Simulation summary

Sr3Ga3SbSi2O14 in P321 by r2SCAN+U ΔSCF, scaled to measurement -> estimated energy of the first Ce³⁺ 4f–5d absorption band 3.74 eV
La2Si3O9 in P-1 by r2SCAN+U ΔSCF, scaled to measurement -> estimated energy of the first Ce³⁺ 4f–5d absorption band 3.55 eV
α-BaZr(PO4)2 in C2/m by PBEsol ΔSCF, scaled to measurement -> estimated energy of the first Ce³⁺ 4f–5d absorption band 4.27 eV
Gd3Si2O8Br in Ima2 by r2SCAN+U ΔSCF, scaled to measurement -> estimated energy of the first Ce³⁺ 4f–5d absorption band 3.64 eV
Y2BeO4 in Pnma by r2SCAN+U ΔSCF, scaled to measurement -> estimated energy of the first Ce³⁺ 4f–5d absorption band 3.07 eV
barium metasilicate in R-3m by r2SCAN+U ΔSCF, scaled to measurement -> estimated energy of the first Ce³⁺ 4f–5d absorption band 4.51 eV
TlSrAsO4 in P2_12_12_1 by PBEsol ΔSCF, scaled to measurement -> estimated energy of the first Ce³⁺ 4f–5d absorption band 3.64 eV
Cs2NaGdI6 in Fm-3m by r2SCAN+U ΔSCF, scaled to measurement -> estimated energy of the first Ce³⁺ 4f–5d absorption band 3.17 eV
La2Be2GeO7 in P-421m by r2SCAN+U ΔSCF, scaled to measurement -> estimated energy of the first Ce³⁺ 4f–5d absorption band 3.51 eV
La3Ga5HfO14 in P321 by r2SCAN+U ΔSCF, scaled to measurement -> estimated energy of the first Ce³⁺ 4f–5d absorption band 3.59 eV
strontium aluminate in R-3m by r2SCAN+U ΔSCF, scaled to measurement -> estimated energy of the first Ce³⁺ 4f–5d absorption band 2.19 eV
SrCa3O4 in R-3m by r2SCAN+U ΔSCF, scaled to measurement -> estimated energy of the first Ce³⁺ 4f–5d absorption band 2.45 eV
Sr3Ga2O6 in R-3, site: Sr2 by r2SCAN+U ΔSCF, scaled to measurement (remark: in a strongly distorted host) -> estimated energy of the first Ce³⁺ 4f–5d absorption band 3.14 eV
SrHfO3 in Pnma by r2SCAN+U ΔSCF, scaled to measurement -> estimated energy of the first Ce³⁺ 4f–5d absorption band 4.18 eV
Ca2YSbO6 in R-3 by r2SCAN+U ΔSCF, scaled to measurement -> estimated energy of the first Ce³⁺ 4f–5d absorption band 2.94 eV
YZrF7 in P2_1 by PBEsol ΔSCF, scaled to measurement (remark: in a strongly distorted host) -> estimated energy of the first Ce³⁺ 4f–5d absorption band 4.20 eV